[r²SCAN0] SrSiN2 (Cmce, #64), fixed BaSiN2 cell: computed direct gap Eg,dir = 4.482 eV [experiment: unstrained SrSiN2 (P21/c): band gap = 4.2 eV (powder, diffuse reflectance)]
[HSE06] In2Ga3BAs6 (Pmm2): computed direct gap Eg,dir = 0.722 eV, orientationally averaged effective hole mass (harmonic average) = 0.137 m0
[MS2] aluminium monoselenide (C2/m, #12): computed direct gap Eg,dir = 2.532 eV
[HISS] InGa3P2As2 (R3m, #160): computed direct gap Eg,dir = 1.457 eV